Al3PAsSb (space group P3m1); r²SCAN; volume 24.1 A^3/atom
Ge2Sb4Se3Te5 (space group R3m), ε_biax = +1.5% in the (0001) plane; rev-vdW-DF2; volume 29.5 A^3/atom
NaLaSn2O6 (space group P4/mmm); SevenNet-0 (machine-learned potential); volume 13.6 A^3/atom
SnSi2O6 (space group C2), ε_biax = -1.6% in the (001) plane; SevenNet-0+D3(BJ) (machine-learned potential); volume 13.7 A^3/atom
GdPt2AgZn2 (space group Imm2), ε_biax = +1.2% in the (001) plane; GGA-PBE; volume 17.9 A^3/atom
GaB3N2As2 (space group R3m); PET-OMat-S (machine-learned potential); volume 11.5 A^3/atom
CdZnSe2 (space group P-4m2); GGA-PBEsol; volume 25.2 A^3/atom
ScSbSe2Te (space group R3m); LDA; volume 25.9 A^3/atom
Mg3Zn5O8 (space group Amm2); LDA; volume 11.5 A^3/atom
Ag2PdO2 (space group Immm), at 8 gigapascals; WC; volume 12.6 A^3/atom [measured: Ag2PdO2 (Immm) at ambient pressure: volume = 13.56 Å³/atom (diffraction)]
BeCd4Zn3S8 (space group Pm); LDA; volume 20.4 A^3/atom
MgSnN2 (space group R3m); SCAN; volume 14.0 A^3/atom
Ge2SbGaTe5 (space group P3m1), ε_biax = +1.5% in the (0001) plane; LDA; volume 27.5 A^3/atom
Ni3SO6 (space group R3); r²SCAN+rVV10 (remark: not the ground state); volume 9.0 A^3/atom
Sr3PbF8 (space group Pm-3m); GGA-PBE; volume 17.1 A^3/atom
Ba2Cu2PSb (space group P-6m2), ε_biax = +2% in the (0001) plane; PET-OMat-S (machine-learned potential); volume 27.4 A^3/atom
rock-salt InN (space group Fm-3m); rev-vdW-DF2; volume 12.8 A^3/atom [measured: InN (P63mc): volume = 15.39 Å³/atom (diffraction)]
CuAu-ordered AlGaAs2 (space group P-4m2); vdW-DF-cx; volume 23.0 A^3/atom
Ba2Mn2Sb3Bi (space group I4mm); GGA-PBE; volume 31.3 A^3/atom
SrCaZr2O6 (space group P4/mmm); GGA-PBE; volume 14.4 A^3/atom
MgZn2O3 (space group Cm), +3.6% biaxial strain in the (100) plane; MACE-MPA-0 (machine-learned potential); volume 12.7 A^3/atom
Co3Fe (space group C2/m); MEAM (force field); volume 11.3 A^3/atom
Ti2Ga (space group P6_3/mmc); PET-OMat-S (machine-learned potential); volume 16.2 A^3/atom [measured: volume = 16.15 Å³/atom (diffraction)]
HfTi3O8 (space group C222); PET-OMat-S (machine-learned potential); volume 12.3 A^3/atom